Computed values

compound, symmetry, case, method, remark, result, measured
MgPbSSe, P-6m2, "P substituting for S (next to 6 Mg), 1 in 8", HSE06, doubtful: it includes the strain energy of another functional's geometry, ΔE_sub 2.75 eV, -
orthorhombic ScRu2As2, "Fmmm, #69", -, SevenNet-0 (machine-learned potential), -, volume 16.9 A^3/atom, -
trigonal Sr3TiFe2O9, "P-3m1, #164", "neutral vacancy on the strontium sublattice (V(Sr)) (site 2 of 2), 45-atom cell", PBEsol, -, density of states N(E) averaged over approximately EF ± 0.4 eV 0.281 states/eV per atom; spin polarization near the Fermi level -16.51 %; net spin magnetic moment per cell 17.84 μB; maximum local spin moment 2.454 μB, -
SnNbVS6, P3m1, "P substituting for S (site 5 of 6), 16.7% P", PBEsol, -, density of states N(E) averaged over approximately EF ± 0.4 eV 0.403 states/eV per atom; spin polarization near the Fermi level 47.56 %; net spin magnetic moment per cell 1.044 μB; maximum local spin moment 1.064 μB, -
(0 0 1)-oriented monoclinic BaTiS4 surface, "C2/c, #15", 5.6 Å film, PET-MAD-S 1.6 (machine-learned potential), -, specific surface energy 0.24 J/m², -
(10-11)-oriented rhombohedral CoCu surface, "R-3m, #166", 6.4 Å film, EAM (force field), -, specific surface energy 1.88 J/m², -
hexagonal Y6NiIn2, "P-62m, #189", "neutral yttrium self-interstitial (Y(i)), 27-atom cell", vdW-DF3-opt1, -, density of states N(E) averaged over approximately EF ± 0.4 eV 1.231 states/eV per atom, -
trigonal BaTiV2O8, "P-3m1, #164", -, M08-SO, -, theoretical largest energy gap near the Fermi level 7.020 eV; theoretical occupied-unoccupied gap 7.020 eV, -
monoclinic MgZn3SeTe3, "Cm, #8", "neutral tellurium on the selenium site (Te(Se)), 32-atom cell", AM05, -, theoretical largest energy gap near the Fermi level 1.377 eV; theoretical occupied-unoccupied gap 1.377 eV, -
cubic MgIrRhAl, "F-43m, #216", "neutral vacancy on the aluminum sublattice (V(Al)), 32-atom cell, from the pure elements", PET-MAD-S 1.6 (machine-learned potential), -, formation energy E_f 5.25 eV, -
cubic Ni4AgIn, "F-43m, #216", "palladium atom occupying a silver lattice site (Pd(Ag)), 1 in 4", r2SCAN, not the ground state; doubtful, a 6.768 angstrom; mean dopant–neighbour distance over the 16 closest atoms 2.825 angstrom; atomic volume change ΔΩ/Ω0 -0.769 %, -
monoclinic SnMoSe3Te, "Pm, #6", "two-dimensional structure, 2 layers", HSE12s, doubtful, WF 5.72 eV, -
tetragonal YCo2SiP, "I4mm, #107", "iron atom occupying a cobalt lattice site (Fe(Co)), 1 in 10", PBEsol, -, density of states N(E) averaged over approximately EF ± 0.4 eV 0.666 states/eV per atom; spin polarization near the Fermi level 5.27 %; net spin magnetic moment per cell 1.179 μB; maximum local spin moment 0.202 μB, -
rhombohedral BaSrBiSbO6, "R3, #146", "lanthanum atom occupying a barium lattice site (La(Ba)), 1 in 4", PBEsol, -, ΔE_sub -0.24 eV, -
monoclinic CoCu3Ni, "Cm, #8", -, EAM (force field), -, Debye temperature from elastic wave velocities 395.7 K, -
monoclinic Cd3Al2GaAs3Se3, "Cm, #8", -, PBEsol, -, electron effective mass 0.06 m_0, -
orthorhombic Cd2HgS2Te, "Imm2, #44", -, Stillinger-Weber (force field), -, G_Hill 27.39 GPa; E_VRH 70.42 GPa; Poisson's ratio from the Hill-averaged bulk and shear moduli 0.285; longitudinal sound speed in the polycrystalline material 3.835 km s⁻¹; aggregate shear-wave velocity VS 2.102 km s⁻¹; Debye temperature from elastic wave velocities 231.0 K, -
Na2CdPbO4, P2/m, "neutral Na vacancy (site 1 of 2), 32-atom cell", r2SCAN, -, net spin magnetic moment per cell 1 μB; maximum local spin moment 0.145 μB, -
tetragonal LiTl4F5, "I4/m, #87", "chlorine atom occupying a fluorine lattice site (Cl(F)) (2-fold site), 1 in 15", AM05, doubtful: it includes the strain energy of another functional's geometry, ΔE_sub 2.58 eV, -
(1 0 1)-oriented tetragonal TaAs2 surface, "I4/mmm, #139", 9.5 Å film, LDA (VWN), doubtful: it includes the strain energy of another functional's geometry, specific surface energy 1.02 J/m², -
(1 1 0)-oriented monoclinic Tl2ZrBr6 surface, "C2/m, #12", 11.9 Å film, r2SCAN, "doubtful: the cells may differ in a second way, such as a distortion that only some of them made, so their differences needn't come from the stated change", VBM depth below vacuum 7.03 eV, -
(11-20)-oriented hexagonal Nb2CSi surface, "P63/mmc, #194", 4.8 Å film, PBEsol, -, theoretical band gap 0.00 eV, -
CaCu2Al, R-3m, "(10-10) surface, 12.1 Å film", vdW-DF-C09, -, WF 3.26 eV, -
β-TeO3, -, "tantalum atom occupying a tellurium lattice site (Ta(Te)), 12.5% Ta", HSE06, -, theoretical largest energy gap near the Fermi level 2.870 eV; theoretical occupied-unoccupied gap 0.000 eV; net spin magnetic moment per cell 1 μB; maximum local spin moment 0.068 μB, "undoped TeO3 (VF3-type rhombohedral (phase I, beta-TeO3), R-3c): band gap 3.25 eV (powder)"
ZnV2O6, Amm2, -, PBEsol, -, electron effective mass 1.55 m_0, -
hexagonal Zr2InN, "P63/mmc, #194", "selenium atom occupying a nitrogen lattice site (Se(N)), 1 in 8", HSE06, doubtful: it includes the strain energy of another functional's geometry, ΔE_sub 3.13 eV, -
AgCuNiSn, P21/m, "(010) surface, 4.3 Å film", LDA, -, density of states N(E) averaged over approximately EF ± 0.2 eV 0.617 states/eV per atom, -
tetragonal Ta2NbMo5, "I4/mmm, #139", -, SevenNet-l3i5 (machine-learned potential), without LO-TO splitting, maximum zone-center phonon frequency (no LO-TO splitting) 200 1/cm, -
YPdSn, P31m, "Ni substituting for Pd (next to 6 Sn and 3 Y), 1 in 9", rev-vdW-DF2, doubtful: it includes the strain energy of another functional's geometry, ΔE_sub 0.57 eV, -
PtPd12Sn3, P4/mmm, "neutral Pd vacancy (site 1 of 5), 32-atom cell, from the pure elements", vdW-DF2, doubtful: it includes the strain energy of another functional's geometry, formation energy E_f -0.06 eV, -
triclinic Ti3Te5, "P-1, #2", "neutral vacancy on the titanium sublattice (V(Ti)) (site 3 of 4), 32-atom cell", LDA, -, density of states N(E) averaged over approximately EF ± 0.4 eV 0.701 states/eV per atom, -
orthorhombic Cr2Se2ClI, "Pmm2, #25", "two-dimensional structure, 2 layers", r2SCAN+rVV10, -, maximum local spin moment 3.018 μB, -